Calculated properties

formula & space group & system & theory & remark & result & lab value \\
\hline
Hf6GaPb & Pm-3 & - & MACE-MPA-0 (machine-learned potential) & without LO-TO splitting & highest zone-center phonon 166 cm-1 & - \\
Zr$_2$FeBiTe$_2$ & #115 & ε$_{biax}$ = -3% in the (001) plane & DFT-PBEsol & - & calculated band gap 0.00 eV & - \\
3C-silicon carbide & - & biaxially strained by +3% in the (111) plane, cell otherwise fixed & PET-OMAD-S (machine-learned potential) & - & energy relative to the unstrained cell 31.16 meV/atom; mean in-plane stress, positive in tension 15.08 GPa & - \\
cubic strontium titanate & - & ε$_{biax}$ = -1% in the (001) plane & GW (G0W0 from PBE) & - & calculated smallest direct gap 3.600 eV & unstrained SrTiO3 (perovskite, Pm-3m): smallest direct gap = 3.75 eV (ellipsometry) \\
calcium fluoride & #225 & biaxially strained by +2.4% in the (001) plane, cell otherwise fixed & HSE06@PBE & - & calculated band gap 9.14 eV & unstrained CaF2 (Fm-3m): band gap = 12.5 eV \\
CoPd$_2$Ni & #123 & ε$_{biax}$ = +3% in the (110) plane & DFT (LDA) & - & magnetic moment 0.83 μB/atom & - \\
Mg2PCl & P3m1 & - & SCAN & - & volume 21.4 Å³/atom & - \\
AuInTe$_2$ & #156 & - & DFT-r2SCAN & doubtful: it includes the strain energy of another functional's geometry & formation energy -0.25 eV/atom & - \\
Pb$_2$ZrNbO$_6$ & #123 & +2.4% uniaxial strain parallel to [100] & PET-OMAD-S (machine-learned potential) & - & energy relative to the unstrained cell 3.231 meV/atom; uniaxial stress, positive in tension 3.181 GPa & - \\
LiBSe2 & P3m1 & - & DFT (LDA) & - & lowest optical phonon at the zone centre (negative if imaginary) 61.99 cm⁻¹ & - \\
Pd3Al7 & Im-3m & - & DFT-PBEsol & - & density of states within about 0.4 eV of the Fermi level 0.242 states/eV per atom & - \\
Sn$_2$NF$_4$I & #47 & - & DFT-PBEsol & - & density 4.154 g/cm³; mean distance to the nearest neighbour 2.197 Å; lattice constant a 4.036 Å; lattice constant b 5.311 Å; lattice constant c 8.472 Å; mean distance from the I site to its 2 nearest neighbours 2.656 Å & - \\
TaW$_2$ & #139 & - & PET-OMat-S (machine-learned potential) & - & volume 16.8 Å³/atom & - \\
Sn$_3$SeTe$_2$ & #164 & under 1 GPa & optB86b-vdW & - & volume 29.7 Å³/atom & - \\
LaAgO$_2$ & #166 & -2% uniaxial strain parallel to [0001] & DFT-PBEsol & - & energy relative to the unstrained cell 3.604 meV/atom; uniaxial stress, positive in tension -2.936 GPa & - \\
Ge2BiSb3S8 & C222 & - & PET-MAD-S 1.6 (machine-learned potential) & without LO-TO splitting & highest zone-center phonon 273 cm-1 & - \\
Mg$_7$ZnO$_8$ & #10 & strained +1.2% in shear between [100] and [010] & rigid-ion Morse (force field) & - & energy relative to the unstrained cell 0.439 meV/atom; shear stress 1.237 GPa & - \\
Nb$_2$IrCo$_5$ & #38 & - & DFT-PBEsol & - & density of states within about 0.2 eV of the Fermi level 0.875 states/eV per atom & - \\
Li$_2$TaSbO$_6$ & #12 & - & DFT-PBE & - & calculated smallest direct gap 3.449 eV & - \\
HgZnTe$_2$ & #160 & ε$_{biax}$ = -1% in the (11$\bar{2}$0) plane & DFT-PBEsol & - & lattice constant c 43.30 Å; density 7.005 g/cm³; mean distance to the nearest neighbour 2.683 Å; shortest distance from Hg to its first shell of neighbours 2.772 Å; longest distance from Hg to its first shell of neighbours 2.788 Å; strain normal to the (11-20) plane 0.914 % & - \\
HfReS2Te2 & Imm2 & +1% biaxial strain in the (001) plane & DFT-PBE & - & calculated band gap 0.00 eV & - \\
Rb2AgInCl6 double perovskite & - & -0.5% biaxial strain in the (001) plane & DFT-r2SCAN & - & volume 28.0 Å³/atom & - \\
zinc-blende ZrC & F-43m & - & DFT-PBEsol & - & shear modulus (Hill average) 34.93 GPa; Young's modulus (Hill average) 97.41 GPa; elastic constant C11 180.1 GPa; elastic constant C12 140.6 GPa; elastic constant C44 51.10 GPa & ZrC (Fm-3m): shear modulus = 170 GPa (single crystal), Young's modulus = 400 GPa (298 K) \\
Mg6ZnO7 & R-3m & - & DFT-PBE & - & hole mass (harmonic mean over directions) 1.733 m_e & - \\
Ta5NbV2C8 & P2/m & +0.5% uniaxial strain along [100] & PET-MAD-S 1.6 (machine-learned potential) & - & volume 10.7 Å³/atom & - \\
MoVP$_2$I$_2$ & #187 & - & LAK & - & magnetic moment 0.50 μB/atom & - \\
SnSi3CGe3 & Cm & -0.75% uniaxial strain along [010] & DFT-PBE & - & longest distance from Sn to its first shell of neighbours 2.263 Å; mean transverse strain 0.234 % & - \\
Ru3Rh & Pm-3m & - & DFT-PBEsol & - & formation energy 0.08 eV/atom & - \\
In$_5$GaN$_6$ & #156 & - & DFT-PBEsol & doubtful & elastic constant C44 49.85 GPa; Poisson's ratio (Hill average) 0.324; Vickers hardness (empirical estimate) 8.503 GPa; longitudinal speed of sound in a polycrystal 5.633 km/s; transverse speed of sound in a polycrystal 2.876 km/s; elastic Debye temperature 390.8 K & - \\
Fe$_3$Pt$_2$Co$_3$ & #115 & ε$_{biax}$ = +0.5% in the (001) plane & PET-OMat-S (machine-learned potential) & - & volume 12.6 Å³/atom & - \\
PbSiN$_2$ & #156 & - & PBE+D3(BJ) & - & hole mass (harmonic mean over directions) 0.435 m_e & - \\
WMoSe$_4$ & - & 2D form, +1% equibiaxial in-plane strain & Stillinger-Weber (force field) & - & lowest optical phonon at the zone centre (negative if imaginary) 121.2 cm⁻¹ & - \\